First-principles data

* BaSn [Cmcm]: MACE-MPA-0 (machine-learned potential) volume 39.6 Å³/atom [observed: volume = 38.53 Å³/atom (diffraction)]
* ordered Ba0.5Sr0.25Ca0.25TiO3 [I4/mmm]: rigid-ion Morse (force field) volume 12.3 Å³/atom
* HfZrO4 [C2/m]: PBE+D3(BJ) volume 14.0 Å³/atom
* Th2AsPTe2 [P-4m2]: PBEsol volume 25.9 Å³/atom
* RhCuAl4 [I422]: PET-OMat-S (machine-learned potential) volume 15.4 Å³/atom
* L10 NiFe [P4/mmm]: PBE volume 11.3 Å³/atom [observed: volume = 11.49 Å³/atom (diffraction)]
* aluminum nitride [P-6m2]: rVV10 volume 12.9 Å³/atom [observed: AlN (P63mc): volume = 10.43 Å³/atom (diffraction)]
* TaMoCo2 [Pmmm]: PBEsol volume 13.1 Å³/atom
* TiAlAs [Fdd2]: PBE volume 16.0 Å³/atom
* ordered Sn0.5Ge0.5InO3 [R3]: SevenNet-0 (machine-learned potential) volume 13.3 Å³/atom
* ordered PtSe1.5Te0.5 [P3m1]: PBE+D3(BJ) volume 20.8 Å³/atom
* BaCuNiAs2 [I-4m2]: PBE volume 20.8 Å³/atom
* ordered Sn0.5Si0.5O2 [Cmmm]: PBE volume 10.2 Å³/atom
* InAlBAs3 [P3m1]: MACE-MPA-0 (machine-learned potential) volume 22.3 Å³/atom
* Hf2Zr3C2N3 [Immm]: PBEsol volume 12.0 Å³/atom
* AgAu3 [P-3m1]: EAM (force field) volume 16.9 Å³/atom